DFT results

1. GaIn₂ScO₆ [P-6m2]: HSE06+BSE refractive index at 589 nm with excitons 2.119
2. Al₂GaN₃ [P-3m1], +3.6% shear strain between [0001] and [1-100]: HSE06+BSE refractive index at 589 nm with excitons 2.500 [measured: Al2GaN3 (alloy, P63mc): refractive index 2.176 (film, in the basal plane, prism coupling at 632.8 nm)]
3. ScSbO₄ [P2₁/c]: G0W0+BSE refractive index at 589 nm with excitons 1.977
4. SnHf₃O₈ [Immm]: HSE06+BSE refractive index at 589 nm with excitons 2.078
5. Zn₃BeS₄ [Amm2]: HSE06+BSE refractive index at 589 nm with excitons 2.558
6. CaSnO3 [C2/m]: G0W0+BSE refractive index at 589 nm with excitons 1.932
7. 8H-SiC [P63mc], +0.5% biaxial strain in the (0001) plane: HSE06+BSE refractive index at 589 nm with excitons 2.731 [measured: unstrained SiC (hexagonal (moissanite), P63mc): refractive index 2.65 (single crystal)]
8. spinel Mg₂GeO₄, +1.2% uniaxial strain along [001]: HSE06+BSE refractive index at 589 nm with excitons 1.847 [measured: unstrained Mg2GeO4 (spinel, Fd-3m): refractive index 1.768 (at 589 nm)]
9. SnSiO4 [Cmmm]: HSE06+BSE refractive index at 589 nm with excitons 1.931
10. HfSi₂GeO₈ [Immm]: HSE06+BSE refractive index at 589 nm with excitons 1.965
11. YLuAl2O6 [R-3]: HSE06+BSE refractive index at 589 nm with excitons 1.919
12. ordered Mg₀.₈Zn₀.₂O [I4/m]: HSE06+BSE refractive index at 589 nm with excitons 1.885
13. kesterite ZnAg₂SiS₄: HSE06+BSE refractive index at 589 nm with excitons 2.659
14. ordered LiIn₀.₅Ga₀.₅S₂ [I-4], at 8 GPa: HSE06+BSE refractive index at 589 nm with excitons 2.408
15. ZnBeS₂ [P-4m2], +3% uniaxial strain along [001]: HSE06+BSE refractive index at 589 nm with excitons 2.581
16. GaInCdSiO₆ [R3]: HSE06+BSE refractive index at 589 nm with excitons 2.033
17. ordered Ga₀.₂Al₀.₈P [R3m]: HSE06+BSE refractive index at 589 nm with excitons 3.199
18. RaP2O6 [P-31m], on the lattice of RaAs2O6: HSE06+BSE refractive index at 589 nm with excitons 1.880
19. HfZrO4 [Pmn21], +3% uniaxial strain along [100]: HSE06+BSE refractive index at 589 nm with excitons 2.417
20. ordered Mg₀.₅Hg₀.₅O [R-3m], at 8 GPa: G0W0+BSE refractive index at 589 nm with excitons 2.578
21. Mg₂CaN₂ [P-3m1]: HSE06+BSE refractive index at 589 nm with excitons 2.551
22. LiBSiS4 [I-4]: HSE06+BSE refractive index at 589 nm with excitons 2.524
23. HfRaO₃ [Pm-3m]: HSE06+BSE refractive index at 589 nm with excitons 2.144
24. MgZnO2 [P-3m1], +0.5% uniaxial strain along [0001]: HSE06+BSE refractive index at 589 nm with excitons 1.959